{"compound": "trigonal HgZn5Te6", "space_group": "P3m1, #156", "method": "DFT-r2SCAN", "mean atomic volume [Å3/atom]": 29.7}
{"compound": "CaRuGa2", "space_group": "P4/mmm", "method": "SCAN", "mean atomic volume [Å3/atom]": 17.5}
{"compound": "orthorhombic BaSn2O3", "space_group": "Imma, #74", "method": "DFT-r2SCAN", "mean atomic volume [Å3/atom]": 21.5}
{"compound": "trigonal Cu2HfP2", "space_group": "P-3m1, #164", "system": "under an applied pressure of 4 GPa", "method": "DFT-PBEsol", "mean atomic volume [Å3/atom]": 14.5}
{"compound": "Ru6Ge2Si", "space_group": "P-6", "method": "DFT-r2SCAN", "mean atomic volume [Å3/atom]": 14.0}
{"compound": "trigonal RuCuAl4", "space_group": "P3m1, #156", "method": "PET-OMAD-S (machine-learned potential)", "mean atomic volume [Å3/atom]": 14.5}
{"compound": "RaPdCl6", "space_group": "R-3m", "method": "PET-MAD-S 1.6 (machine-learned potential)", "mean atomic volume [Å3/atom]": 27.1}
{"compound": "MgSO4", "space_group": "I-4", "system": "-1% uniaxial strain along [001]", "method": "OFR2", "mean atomic volume [Å3/atom]": 16.0, "experiment": "unstrained MgSO4 (Pnma): volume 11.35 Å³/atom (diffraction)"}
{"compound": "tetragonal CaCu2Si2N", "space_group": "I4/mmm, #139", "method": "DFT-HSE06", "mean atomic volume [Å3/atom]": 14.9}
{"compound": "tetragonal K2NaLiS2", "space_group": "P-4m2, #115", "method": "DFT-PBEsol", "mean atomic volume [Å3/atom]": 23.4}
{"compound": "orthorhombic TaSi2", "space_group": "Cmcm, #63", "method": "vdW-DF-cx", "mean atomic volume [Å3/atom]": 14.9, "experiment": "TaSi2 (P6422): volume 14.47 Å³/atom (diffraction)"}
{"compound": "WTi", "space_group": "Fd-3m", "method": "MS-B86bl", "mean atomic volume [Å3/atom]": 16.0}
{"compound": "orthorhombic Mg3HgO4", "space_group": "Pmmm, #47", "method": "DFT-r2SCAN", "mean atomic volume [Å3/atom]": 10.8}
{"compound": "cubic HgPb3S4", "space_group": "P-43m, #215", "method": "MS1", "mean atomic volume [Å3/atom]": 33.5}
{"compound": "tetragonal BaRuIrAs2", "space_group": "I-4m2, #119", "method": "DFT (LDA)", "mean atomic volume [Å3/atom]": 20.6}
{"compound": "orthorhombic Be2HgSSe2", "space_group": "Cmc21, #36", "method": "WC", "mean atomic volume [Å3/atom]": 19.2}
{"compound": "cubic MgPt6Ag", "space_group": "Fm-3m, #225", "method": "PET-OMAD-S (machine-learned potential)", "mean atomic volume [Å3/atom]": 15.1}
{"compound": "tetragonal SrMgAu2Sn", "space_group": "I-4m2, #119", "method": "DFT-HSE06", "mean atomic volume [Å3/atom]": 24.5}
{"compound": "tetragonal TaPd", "space_group": "P4/nmm, #129", "method": "optPBE-vdW", "mean atomic volume [Å3/atom]": 16.8}
{"compound": "cubic MgZrZn2", "space_group": "Fm-3m, #225", "method": "revTPSS", "mean atomic volume [Å3/atom]": 16.8}
{"compound": "tetragonal CsK3S2", "space_group": "P-4m2, #115", "method": "AM05", "mean atomic volume [Å3/atom]": 35.8}
{"compound": "rhombohedral InB4NP4", "space_group": "R3m, #160", "method": "GFN1-xTB (tight binding)", "mean atomic volume [Å3/atom]": 12.9}
{"compound": "Zn2GeSiSb4", "space_group": "I-42m", "method": "DFT-r2SCAN", "mean atomic volume [Å3/atom]": 28.0}
{"compound": "monoclinic HfZrNiS4", "space_group": "Cm, #8", "method": "N12", "mean atomic volume [Å3/atom]": 18.3}
{"compound": "tetragonal Cs2ZnF5", "space_group": "P4/mmm, #123", "system": "under biaxial strain of +2% in the (001) plane", "method": "DFT-PBEsol", "mean atomic volume [Å3/atom]": 21.5}
{"compound": "tetragonal La2O2BrI", "space_group": "P4mm, #99", "method": "DFT-HSE06", "mean atomic volume [Å3/atom]": 26.5}
{"compound": "CdHg2Zn2Se5", "space_group": "I-4m2", "method": "DFT-r2SCAN", "mean atomic volume [Å3/atom]": 26.5}
{"compound": "orthorhombic HgZn2SeTe2", "space_group": "Imm2, #44", "system": "+1% uniaxial strain parallel to [010]", "method": "BEEF-vdW", "mean atomic volume [Å3/atom]": 30.7}
{"compound": "hexagonal TaZrCN", "space_group": "P63mc, #186", "method": "AM05", "mean atomic volume [Å3/atom]": 11.6}
{"compound": "tetragonal Ti2MoNi", "space_group": "P4/mmm, #123", "method": "rVV10", "mean atomic volume [Å3/atom]": 15.0}
{"compound": "rhombohedral Sr2Au3Ge", "space_group": "R-3m, #166", "system": "under biaxial strain of -0.75% in the (0001) plane", "method": "MACE-MPA-0 (machine-learned potential)", "mean atomic volume [Å3/atom]": 23.3}
{"compound": "cubic InNbF6", "space_group": "Fm-3m, #225", "method": "AM05", "mean atomic volume [Å3/atom]": 25.6}